HSE06 hybrid DFT run on GaAlNP (P-4m2), C substituting for N, 1 in 8 finished: ΔE_sub = 2.60 eV
GGA-PBEsol run on SrAuBi (110) (F-43m), 10.0 Å thick film finished: electron affinity = 3.03 eV
r²SCAN+SOC run on Sc2SbBi (R-3m), neutral point defect Bi_Sb, 28 atoms per supercell, pure elements as reference finished: E_f = 0.62 eV
GGA-PBEsol run on TiRuFeAl (F-43m) finished: D(E) averaged from about 0.2 eV below to about 0.2 eV above EF = 0.916 states/eV per atom, Fermi velocity averaged over the Fermi surface = 2.504 10⁵ m/s, spin polarization around the Fermi energy = -54.45 %, modulus of rigidity (Hill average) = 100.9 GPa, Young's modulus (Voigt–Reuss–Hill average) = 260.6 GPa, C11 = 332.4 GPa
TASK run on HfZrTi2S8 (C2/m) finished: hole eff. mass (directional harmonic avg.) = 0.342 m₀
GGA-PBEsol run on Sr5Ag2In (Fmmm), neutral point defect In_Ag (site 2 of 2), 32-atom host supercell (remark: doubtful: a label or description may not fit the structure that was computed) finished: D(E) averaged from about 0.4 eV below to about 0.4 eV above EF = 0.839 states/eV per atom
RS-DDH run on LaLuTa2N4O2 (Fmm2) finished: calculated band gap Eg = 1.70 eV
r2SCAN meta-GGA run on Ru3RhPt (P3m1) finished: lattice parameter a = 2.719 Å, cell parameter along the c axis = 21.74 Å
r2SCAN meta-GGA run on Pt16ZrSn15 (P-6m2) finished: D(E) averaged from about 0.4 eV below to about 0.4 eV above EF = 0.343 states/eV per atom
mBEEF run on Zr3SnO8 (I-42m) finished: formation energy per atom = -3.22 eV per atom
HSE06 hybrid DFT run on Ti3Sb (101) (I4/mcm), 11.6 Å thick film (remark: doubtful: it includes the strain energy of another functional's geometry) finished: E_surf = 1.56 J m-2
HSE06 hybrid DFT run on BaCu2S2 (Pnma), (001) surface, 5.1 Å film finished: E_vac − E_VBM = 4.52 eV
MACE-MPA-0 (machine-learned potential) run on hexagonal TaB2 finished: modulus of rigidity (Hill average) = 221.8 GPa, Young's modulus (Voigt–Reuss–Hill average) = 508.9 GPa, C11 = 566.0 GPa, C12 = 61.86 GPa, C13 = 154.5 GPa, C33 = 324.4 GPa; vs lab value: shear modulus 228 GPa (powder), Young's modulus 478 GPa (ceramic, 298 K, extrapolated to zero porosity)
GGA-PBEsol run on SrAgGe3 (100) (I4mm), 4.5 Å thick film finished: E_vac − EF = 4.18 eV
LAK run on huanzalaite (MgWO4) finished: calculated band gap Eg = 3.92 eV; vs lab value: band gap 4.95 eV (77 K, excitation threshold of thermally stimulated luminescence)
HISS run on Sc2CrF8 (110) (C2/m), 5.1 Å thick film finished: electron affinity = 2.44 eV
DFT-LDA run on 2H-SnS2, neutral point defect V_Sn, 27-atom host supercell (remark: doubtful: the moment doesn't fit the electron count, so bands are partly filled on this k-mesh) finished: net spin magnetization integrated over the cell = 3.782 Bohr magnetons, largest atomic spin magnetic moment = 0.590 Bohr magnetons
r2SCAN meta-GGA run on Cu3Nb2O8 (P-1), point defect Au_Cu (site 1 of 2), site fraction 1/6 (remark: not the ground state; doubtful: two programs disagree under PBEsol) finished: net spin magnetization integrated over the cell = 4 Bohr magnetons
GGA-PBEsol run on Ti2TaMo6 (010) (C2/m), 13.2 Å thick film finished: D(E) averaged from about 0.2 eV below to about 0.2 eV above EF = 0.927 states/eV per atom
r2SCAN meta-GGA run on Hf2CuAuZn8 (Immm) finished: D(E) averaged from about 0.4 eV below to about 0.4 eV above EF = 0.341 states/eV per atom, ΔE_mix vs. P6/mmm HfAuZn4 and P6/mmm HfCuZn4 = 2.577 meV atom⁻¹
GGA-PBEsol run on Fe6SnSi (P4/mmm), Ge substituting for Sn, 1 in 4 finished: D(E) averaged from about 0.4 eV below to about 0.4 eV above EF = 0.884 states/eV per atom, spin polarization around the Fermi energy = -7.06 %, net spin magnetization integrated over the cell = 42.33 Bohr magnetons, largest atomic spin magnetic moment = 2.646 Bohr magnetons
GGA-PBEsol run on Mn2Rh3Sb (10-10) (P-3m1), 11.3 Å thick film finished: E_vac − EF = 4.27 eV
HSE06+D3(BJ) run on InSbTe3 (Pnma) finished: electron band mass = 0.31 m₀
r2SCAN meta-GGA run on Zr3N2 (Immm) finished: D(E) averaged from about 0.4 eV below to about 0.4 eV above EF = 0.423 states/eV per atom